According to DFT-LDA, lead metastannate (R-3) (at 6 GPa) has an average volume per atom of 14.3 A^3/atom. In experiments on PbSnO3 (Fd-3m) at ambient pressure, the volume is 15.39 Å³/atom (diffraction). According to r2SCAN+D3(BJ)-ATM, ScGaZnO4 (R3m) (-0.75% biaxial strain in the (0001) plane) has an orientationally averaged electronic relative permittivity εr,∞ of 4.030, a long-wavelength index of refraction (isotropic average) of 2.007 and a birefringence Δn (ne − no) of -0.027.